Computed values

compound & space group & case & method & result & measured \\
\hline
natrotantite (Na2Ta4O11) & - & - & HSE06 & calculated smallest valence-to-conduction band separation at the same k-point 5.18 eV; calculated band gap in the presence of spin-orbit coupling 4.91 eV & smallest direct gap 4.5 eV (powder, UV-vis diffuse reflectance), band gap 4.1 eV (powder, UV-vis diffuse reflectance) \\
β-SbBr3 & - & - & HSE06 & calculated smallest valence-to-conduction band separation at the same k-point 3.91 eV & - \\
orthorhombic Al4CO4 & Cmc2_1 & - & HSE06 & calculated smallest valence-to-conduction band separation at the same k-point 5.34 eV & - \\
hexagonal MoN2 & P-6m2 & - & HSE06 & calculated smallest valence-to-conduction band separation at the same k-point 1.76 eV; calculated band gap in the presence of spin-orbit coupling 1.17 eV & - \\
SnF2 & Fm-3m & - & PBE0 & calculated smallest valence-to-conduction band separation at the same k-point 5.25 eV; crystal density 5.20 g cm⁻³ & SnF2 (monoclinic, C2/c): density 4.875 g/cm³ (single crystal, 293 K, X-ray) \\
monoclinic NbV3O8 & Cm & - & r2SCAN+U & calculated smallest valence-to-conduction band separation at the same k-point 1.14 eV & - \\
rhombohedral AlGeTe & R-3m & - & HSE06 & calculated smallest valence-to-conduction band separation at the same k-point 1.26 eV; calculated band gap in the presence of spin-orbit coupling 1.20 eV & - \\
monoclinic Na2SnSe3 & P2_1/c & - & HSE06 & calculated smallest valence-to-conduction band separation at the same k-point 2.33 eV; calculated band gap in the presence of spin-orbit coupling 2.27 eV; crystal density 3.83 g cm⁻³; energy relative to the most stable decomposition products -5 meV atom⁻¹ & Na2SnSe3 (orthorhombic): density 3.86 g/cm³ (single crystal, calculated from X-ray cell) \\
orthorhombic Cu2ZnSnSe2S2 & Fmm2 & - & HSE06 & calculated smallest valence-to-conduction band separation at the same k-point 0.83 eV; calculated band gap in the presence of spin-orbit coupling 0.81 eV & - \\
hexagonal SrCoOSe & P6_3mc & - & HSE06 & calculated smallest valence-to-conduction band separation at the same k-point 3.20 eV & - \\
monoclinic BaBiO2(NO3) & Cm & - & HSE06 & calculated smallest valence-to-conduction band separation at the same k-point 3.52 eV & - \\
hexagonal KCuTe & P6_3/mmc & - & HSE06 & calculated smallest valence-to-conduction band separation at the same k-point 1.74 eV; calculated band gap in the presence of spin-orbit coupling 1.56 eV & - \\
orthorhombic Mg4ZnSe5 & Cmc2_1 & - & HSE06 & calculated smallest valence-to-conduction band separation at the same k-point 3.43 eV; calculated band gap in the presence of spin-orbit coupling 3.31 eV & - \\
tetragonal In2SeS2 & I4_1md & - & HSE06 & calculated smallest valence-to-conduction band separation at the same k-point 2.71 eV; calculated band gap in the presence of spin-orbit coupling 2.65 eV; crystal density 3.90 g cm⁻³; energy relative to the most stable decomposition products 17 meV atom⁻¹ & - \\
monoclinic BiTa3O9 & P2_1/m & - & HSE06 & calculated smallest valence-to-conduction band separation at the same k-point 4.29 eV & - \\
cubic Sc2SiSe4 & Fd-3m & - & HSE06 & calculated smallest valence-to-conduction band separation at the same k-point 0.54 eV; calculated band gap in the presence of spin-orbit coupling 0.48 eV & - \\
zinc-blende BeS & F-43m & - & r2SCAN & calculated smallest valence-to-conduction band separation at the same k-point 6.21 eV & - \\
CsNaTe & P4/nmm & - & HSE06+D3 & calculated smallest valence-to-conduction band separation at the same k-point 3.22 eV; calculated band gap in the presence of spin-orbit coupling 2.82 eV; crystal density 4.22 g cm⁻³; energy relative to the most stable decomposition products -51 meV atom⁻¹ & - \\
orthorhombic ZnAlSbTe & Pmm2 & - & HSE06 & calculated smallest valence-to-conduction band separation at the same k-point 1.54 eV & - \\
tetragonal Ba3Sc2F12 & P4/mbm & - & HSE06 & calculated smallest valence-to-conduction band separation at the same k-point 8.61 eV & - \\
BaSe3 & P-421m & - & r2SCAN+rVV10 & calculated smallest valence-to-conduction band separation at the same k-point 1.38 eV & smallest direct gap 1.7 eV (powder, optical absorption edge) \\
monoclinic Tl2CdTe2 & C2/c & treated as non-magnetic & r2SCAN & calculated smallest valence-to-conduction band separation at the same k-point 1.47 eV & - \\
cubic spinel CdIn2O4 & - & - & HSE06 & calculated smallest valence-to-conduction band separation at the same k-point 2.61 eV; calculated band gap in the presence of spin-orbit coupling 2.53 eV & - \\
orthorhombic Ti3GeO8 & Cmmm & - & HSE06 & calculated smallest valence-to-conduction band separation at the same k-point 3.20 eV; calculated band gap in the presence of spin-orbit coupling 3.20 eV; crystal density 4.74 g cm⁻³; energy relative to the most stable decomposition products 45 meV atom⁻¹ & - \\